formula, symmetry, functional, remark, result, experiment
Cr5Se8, C2/m, r2SCAN+rVV10, -, largest atomic moment 2.98 μB; magnetisation 0.63 T; size of the spin polarisation at Fermi level 84 %; lead of parallel spins over the best other order 10 meV per magnetic atom, -
Sm6NpO12, R-3, DFT-r2SCAN, 4f moments left out; the magnetic order is undecided, largest atomic moment 1.03 μB; magnetisation 0.04 T; lead of parallel spins over the best other order 0.0 meV per magnetic atom, -
Co21In2B6, No. 225, DFT-r2SCAN, -, largest atomic moment 2.13 μB; magnetisation 1.14 T; size of the spin polarisation at Fermi level 53 %; lead of parallel spins over the best other order 28 meV per magnetic atom, -
Nb2CrB2, No. 127, DFT-r2SCAN, the magnetic order is undecided, largest atomic moment 0.34 μB; magnetisation 0.03 T; size of the spin polarisation at Fermi level 35 %; lead of parallel spins over the best other order 2 meV per magnetic atom, -
ordered Hf0.5Zr2Ti0.5Si2, No. 83, DFT-r2SCAN, -, largest atomic moment 0.85 μB; magnetisation 0.00 T; size of the spin polarisation at Fermi level 0.00 %; lead of parallel spins over the best other order -34 meV per magnetic atom, -
L21 Co2HfAl, -, DFT-r2SCAN, -, largest atomic moment 1.17 μB; magnetisation 0.00 T; size of the spin polarisation at Fermi level 0.00 %; lead of parallel spins over the best other order -37 meV per magnetic atom, saturation moment per atom = 0.205 μB
Mn3CoSi, P213, DFT-r2SCAN, the magnetic order is undecided, largest atomic moment 3.56 μB; magnetisation 0.64 T; size of the spin polarisation at Fermi level 27 %; lead of parallel spins over the best other order -60 meV per magnetic atom, -
Ca2FeMoO6, No. 14, r2SCAN+U, -, largest atomic moment 3.95 μB; magnetisation 0.40 T; lead of parallel spins over the best other order -79.6 meV per magnetic atom, "ordered moment = 4 μB (for Fe, neutron diffraction), saturation moment per atom = 0.36 μB (B-site ordered monoclinic double perovskite, ceramic, 5 K, SQUID magnetometry)"
WIn31P32, No. 215, r2SCAN+rVV10, -, largest atomic moment 0.45 μB; magnetisation 0.00 T; lead of parallel spins over the best other order -2 meV per magnetic atom, -
Sr8Cu7MgF32, Immm, r2SCAN+U, the magnetic order is undecided, largest atomic moment 0.79 μB; magnetisation 0.02 T; lead of parallel spins over the best other order 0.0 meV per magnetic atom, -
CuTiO3, P21/c, DFT-r2SCAN, the magnetic order is undecided, largest atomic moment 0.66 μB; magnetisation 0.22 T; lead of parallel spins over the best other order 0.0 meV per magnetic atom, -
Mg6ZnMnO8, No. 123, DFT-HSE06, -, largest atomic moment 4.15 μB; magnetisation 0.00 T; lead of parallel spins over the best other order -57 meV per magnetic atom, -
Bi3RuTa12O36, No. 1, DFT-r2SCAN, the magnetic order is undecided, largest atomic moment 3.37 μB; magnetisation 0.09 T; lead of parallel spins over the best other order -1 meV per magnetic atom, -
Ca4RhZr3V8O32, No. 121, DFT-r2SCAN, the magnetic order is undecided, largest atomic moment 2.69 μB; magnetisation 0.10 T; lead of parallel spins over the best other order 1 meV per magnetic atom, -
Mo5Te2Se6, No. 64, r2SCAN+D4, -, largest atomic moment 2.83 μB; magnetisation 0.25 T; size of the spin polarisation at Fermi level 68 %; lead of parallel spins over the best other order 12.8 meV per magnetic atom, -
Ni7SnTa16O48, No. 2, r2SCAN+U, the magnetic order is undecided, largest atomic moment 1.72 μB; magnetisation 0.03 T; lead of parallel spins over the best other order -3 meV per magnetic atom, -
GdNiGa5, P4/mmm, DFT-r2SCAN, -, largest atomic moment 7.08 μB; magnetisation 0.00 T; size of the spin polarisation at Fermi level 0.00 %; lead of parallel spins over the best other order -18 meV per magnetic atom, -
Sc2Fe, No. 139, DFT-r2SCAN, the magnetic order is undecided, largest atomic moment 0.37 μB; magnetisation 0.00 T; size of the spin polarisation at Fermi level 0.00 %; lead of parallel spins over the best other order -3 meV per magnetic atom, -
Sr2MnSi2O7 melilite, -, DFT-HSE06, -, largest atomic moment 4.06 μB; magnetisation 0.00 T; lead of parallel spins over the best other order -2 meV per magnetic atom, -
TiSb3C8N8H20F24, No. 1, r2SCAN+rVV10, the magnetic order is undecided, largest atomic moment 0.52 μB; magnetisation 0.02 T; lead of parallel spins over the best other order 0.0 meV per magnetic atom, -
TiBi2, No. 140, DFT-r2SCAN, -, largest atomic moment 0.80 μB; magnetisation 0.00 T; size of the spin polarisation at Fermi level 0.00 %; lead of parallel spins over the best other order -23 meV per magnetic atom, -
Ag7NiSb8S8, P1, r2SCAN+rVV10, -, largest atomic moment 0.76 μB; magnetisation 0.00 T; lead of parallel spins over the best other order -9 meV per magnetic atom, -
Fe3Co4Si, No. 166, DFT-r2SCAN, -, largest atomic moment 3.16 μB; magnetisation 2.03 T; size of the spin polarisation at Fermi level 18 %; lead of parallel spins over the best other order 84 meV per magnetic atom, -
Zr15VO32, No. 1, DFT-r2SCAN, the magnetic order is undecided, largest atomic moment 0.83 μB; magnetisation 0.02 T; lead of parallel spins over the best other order 0.0 meV per magnetic atom, -